K4H3Br (space group Pmmm, No. 47) was studied in LDA, where its G_H equals 10.89 GPa, its E_VRH equals 27.09 GPa, its highest Γ-point phonon frequency of the simulation cell equals 699.2 1/cm, its Poisson's ratio from the Hill-averaged bulk and shear moduli equals 0.244, its polycrystalline longitudinal elastic wave velocity v_l equals 3.992 km/s and its polycrystalline shear wave velocity equals 2.323 km/s.

ordered InAl0.5Ga0.5S3 (space group P1, No. 1) was studied in EV93, where its computed minimum direct energy gap equals 2.293 eV.

Within PET-OMAD-S (machine-learned potential), Cs4TlI4Cl (space group I4, No. 79) is found to have a V/N of 50.4 Å³/atom.

Within PET-OMat-S (machine-learned potential), ordered SrRu2SiAs0.5P0.5 (space group Amm2, No. 38) is found to have a polycrystalline shear wave velocity of 3.087 km/s and a Debye temperature Θ_D from the average sound velocity of 381.8 K.

Within GGA-PBEsol, BaIrPdO6 (space group P312) is found to have an elastic stiffness c33 of 99.38 GPa, an elastic stiffness c44 of 33.86 GPa, a max. atomic spin moment m_s of 0.995 μB, a Poisson's ratio from the Hill-averaged bulk and shear moduli of 0.340, a polycrystalline longitudinal elastic wave velocity v_l of 4.578 km/s and a polycrystalline shear wave velocity of 2.256 km/s.

Within SevenNet-l3i5 (machine-learned potential), TaRuFeZn (space group F-43m) is found to have a V/N of 14.1 Å³/atom.

SiC (space group Pnnm, No. 58) was studied in GW (G₀W₀@HSE06), where its computed band-gap energy equals 1.16 eV. When SiC (6H, P63mc) is measured, the band gap is 3.03 eV (0 K, indirect).

RhCuAl2 (space group P4/mmm, No. 123) was studied in LDA, where its polycrystalline shear wave velocity equals 3.217 km/s and its Debye temperature Θ_D from the average sound velocity equals 458.6 K.

Cu2HOCl (space group P4mm, No. 99) was studied in r2SCAN+D3(BJ), where its V/N equals 12.7 Å³/atom.

Within GGA-PBEsol, YPt4CuGa2 (space group P4/mmm, No. 123) (remark: without LO-TO splitting) is found to have a top zone-centre optical mode of 237 1/cm.

Within r2SCAN50, hexagonal perovskite Ba5Ta4O15 (+1.6% uniaxial strain along [1-100], other dimensions held) is found to have a computed band-gap energy of 7.90 eV. When unstrained Ba5Ta4O15 (hexagonal layered perovskite, P-3m1) is measured, the optical gap is 3.97 eV (powder, 298 K, UV-vis diffuse reflectance).

Within r2SCAN+D3(BJ), H2Mg2O3 (space group P-3m1) is found to have an E_f of -2.20 eV atom⁻¹.

Within r2SCAN+D3(BJ)-ATM, Ba3HfTi2O9 (space group P-3m1, No. 164) is found to have an E_f of -3.53 eV atom⁻¹.

Within rVV10, ordered TiSSe0.5Te0.5 (space group P3m1, No. 156) is found to have an elastic stiffness c33 of 48.60 GPa, an elastic stiffness c44 of 12.32 GPa and a Poisson's ratio from the Hill-averaged bulk and shear moduli of 0.255.

In2Ga2N3Sb (space group R3m) was studied in HSE06, where its computed band-gap energy equals 0.00 eV.

RbLi2BiBrCl5 (space group P1, No. 1) was studied in GGA-PBEsol, where its effective mass of electrons equals 0.93 m₀.

HfTiSi (space group P4/nmm) (+2.4% uniaxial strain along [110], other dimensions held) was studied in GGA-PBEsol, where its lowest optical-branch frequency at the BZ center (negative for an imaginary mode) equals 101.1 1/cm.

Within GGA-PBEsol, ordered Ga0.5Al0.5P0.5As0.5 (space group R3m, No. 160) is found to have a V/N of 21.5 Å³/atom.

rhombohedral Bi2Te3 (space group R-3m, No. 166) was studied in HSE06+D3 (remark: without LO-TO splitting), where its top zone-centre optical mode equals 148 1/cm. In experiments on it, the highest zone-centre phonon is 133 cm⁻¹ (rhombohedral, 300 K, Raman).

Rb2PdOSe (space group Imm2, No. 44) (+5.4% shear strain between [010] and [001]) was studied in HSE06, where its lowest optical-branch frequency at the BZ center (negative for an imaginary mode) equals 45.96 1/cm.

Sc2TeS (space group R3m) was studied in LDA, where its electronic density of states near the Fermi level (within about 0.2 eV) equals 0.206 states/eV per atom and its ⟨v_F⟩ equals 3.040 10⁵ m/s.

Within LDA (VWN), Pd3Au (space group I4/mmm, No. 139) (-1.5% biaxial strain in the (100) plane) is found to have an electronic density of states near the Fermi level (within about 0.2 eV) of 1.605 states/eV per atom and a ⟨v_F⟩ of 2.388 10⁵ m/s.

Within LDA, ordered In0.8Ga0.2As0.2Sb0.8 (space group Imm2, No. 44) (+2.4% biaxial strain in the (001) plane) is found to have an energy relative to the unstrained structure of 7.020 meV per atom and an avg. in-plane stress (+ = tension) of 1.496 GPa.

Y2SSe2 (space group Immm, No. 71) was studied in GGA-PBEsol, where its V/N equals 26.8 Å³/atom.

Within HSE06, Heusler NbRu2Al (+1.5% biaxial strain in the (001) plane, other dimensions held) is found to have a lowest optical-branch frequency at the BZ center (negative for an imaginary mode) of 194.4 1/cm.

Rb2CsNbS4 (space group I-42m, No. 121) was studied in RS-DDH, where its computed band-gap energy equals 4.72 eV.

Within HSE06, PdCoO2 delafossite (+1.6% biaxial strain in the (10-10) plane, other dimensions held) is found to have a computed band-gap energy of 0.00 eV. When unstrained PdCoO2 (R-3m) is measured, the band gap is 0 eV (a metal, no gap).

Within LDA, Au3Li (space group P4/mmm, No. 123) (on the lattice of Au3Zn) is found to have a lowest optical-branch frequency at the BZ center (negative for an imaginary mode) of 69.99 1/cm.

Within PBEsol+D3, Te2P2Se (space group R-3m, No. 166) is found to have a bulk modulus B_0 of 52 GPa.

CuBC4N4 (space group P-43m, No. 215) (+2.4% biaxial strain in the (111) plane, other dimensions held) was studied in N12, where its energy relative to the unstrained structure equals 6.161 meV per atom and its avg. in-plane stress (+ = tension) equals 2.846 GPa.

Within r²SCAN, MgScAlO4 (space group Imma) is found to have a computed band-gap energy of 4.81 eV.

Within r²SCAN, ScGe2 (space group Cmcm, No. 63) (+1.2% uniaxial strain along [001]) is found to have an electronic density of states near the Fermi level (within about 0.2 eV) of 0.377 states/eV per atom, an energy relative to the unstrained structure of 1.262 meV per atom and an applied uniaxial stress (σ > 0 for tension) of 1.816 GPa.